First-principles data

| formula | symmetry | case | functional | volume [Å³/atom] | experiment |
|---|---|---|---|---|---|
| NbCr2 | I41/amd | - | HSE12s | 13 | NbCr2 (Fd-3m): volume 14.13 Å³/atom (diffraction) |
| Hf2 O6 Zr1 | No. 8 | - | DFT (r2SCAN) | 13 | - |
| Pt4Pb | I4/m | - | TM | 17 | - |
| indium(I) sulfide | No. 166 | - | DFT-LDA | 23 | - |
| Ag3Te2 | P4mm | - | optB88-vdW | 26 | - |
| Al1 As3 Ga2 | No. 156 | - | DFT (r2SCAN) | 23 | - |
| Hf1 Mn1 Ni1 Ti1 | No. 99 | - | OFR2 | 14 | - |
| BaSrMo2O8 | Pm | +1.6% biaxial strain in the (100) plane | DFT-LDA | 15 | - |
| Zr2CoSi2 | C2/m | -1% uniaxial strain along [100] | DFT (PBEsol) | 16 | - |
| Ag2 Cu1 Ni1 | No. 12 | - | EAM (force field) | 15 | - |
| Ba1 La1 P2 Pd2 | No. 164 | - | HSEsol+SOC | 22 | - |
| Ga1 Hf4 Pd1 | No. 97 | - | AM05 | 19 | - |
| Cu3PSe4 | P-43m | -1% biaxial strain in the (001) plane | DFT (r2SCAN) | 20 | unstrained Cu3PSe4 (Pmn21): volume 20.45 Å³/atom (diffraction) |
| Ba1 Ca1 F2 | No. 166 | - | DFT-LDA | 24 | - |
| As1 Co1 O4 | No. 12 | - | HSE06+D3(BJ) | 10 | - |
| AgInCl3Br | P1 | - | DFT (PBEsol) | 31 | - |
| monoclinic barium bismuthate | No. 12 | - | SevenNet-l3i5 (machine-learned potential) | 17 | volume 16.51 Å³/atom (diffraction) |
| Mg2 Ni3 W1 | No. 123 | - | DFT-LDA | 13 | - |
| Ag1 Lu1 S1 Se1 | No. 166 | - | DFT (r2SCAN) | 22 | - |
| tellurium dioxide | No. 26 | - | rVV10 | 16 | TeO2 (P41212): volume 14.66 Å³/atom (diffraction) |
| LiZn2AlSe4 | I-42m | - | hybrid DFT (HSE06) | 23 | - |
| Ga2 Ge1 Se1 | No. 122 | at 8 GPa | DFT (PBEsol) | 21 | - |
| SbGaO3 | Pcca | - | hybrid DFT (HSE06) | 13 | - |
| O6 Pt1 Sr2 Te1 | No. 12 | - | DFT (r2SCAN) | 14 | - |